{"formula": "KTaO3 (potassium tantalate)", "sg": "Pm-3m, #221", "case": "-2.4% [001] uniaxial strain", "xc": "PBEsol", "E_strained − E_unstrained [meV atom⁻¹]": 10.70, "stress along the uniaxial loading direction (positive for tension) [GPa]": -11.69}
{"formula": "LuAl2Si2", "sg": "P-3m1", "case": "+1.6% biaxial strain in the (0001) plane, other dimensions held", "xc": "r2SCAN", "nearest-neighbor distance averaged over all atoms [Å]": 2.601, "shortest Si nearest-neighbour distance [Å]": 2.517, "longest Si–neighbour distance in the first coordination sphere [Å]": 2.525}
{"formula": "ordered Mg0.8Zn0.2O", "sg": "R-3m, #166", "case": "under biaxial strain of +0.8% in the (0001) plane", "xc": "r2SCAN", "E_strained − E_unstrained [meV atom⁻¹]": 1.351, "average in-plane normal stress (+ tensile, − compressive) [GPa]": 3.168}
{"formula": "Cs4H3Br", "sg": "Pmmm, #47", "xc": "HISS+SOC", "theoretical VBM–CBM gap [eV]": 3.85}
{"formula": "YSnN2", "sg": "R-3m, #166", "xc": "PBEsol", "min. optical phonon freq. at Γ (imag. as negative) [cm^-1]": 55.48}
{"formula": "Lu2PbI2", "sg": "R-3m, #166", "case": "-2.25% biaxial strain parallel to (0001), zero out-of-plane strain", "xc": "rVV10", "min. optical phonon freq. at Γ (imag. as negative) [cm^-1]": 56.56}
{"formula": "IrRu", "sg": "Pmma, #51", "xc": "r2SCAN", "theoretical density [g/cm^3]": 17.50, "nearest-neighbor distance averaged over all atoms [Å]": 2.672, "Ru–neighbour distance averaged over the 12 closest atoms [Å]": 2.699, "Ir–neighbour distance averaged over the 12 closest atoms [Å]": 2.701}
{"formula": "TiAuCl6", "sg": "P-1", "case": "on the lattice of ZrAuCl6", "xc": "rVV10", "remark": "without LO-TO splitting", "highest-frequency Γ mode without LO–TO splitting [cm^-1]": 363}
{"formula": "rock-salt PbSe", "sg": "Fm-3m", "experiment": "volume = 28.67 Å³/atom (298 K, diffraction)", "xc": "HSE06", "mean atomic volume [A^3/atom]": 29.4}
{"formula": "Mg2LaTaO6", "sg": "R-3", "xc": "DD-RSH-CAM+SOC", "theoretical VBM–CBM gap [eV]": 7.35}
{"formula": "NbS2 (niobium disulfide)", "sg": "R-3m, #166", "case": "under biaxial strain of -1% in the (0001) plane", "xc": "TASK", "average DOS within approximately ±0.2 eV of the Fermi level [states/eV per atom]": 0.552, "average vF [10⁵ m/s]": 4.781}
{"formula": "HfAlS", "sg": "P4/nmm, #129", "case": "same cell size and shape as HfGaS", "xc": "WC", "average DOS within approximately ±0.2 eV of the Fermi level [states/eV per atom]": 0.344}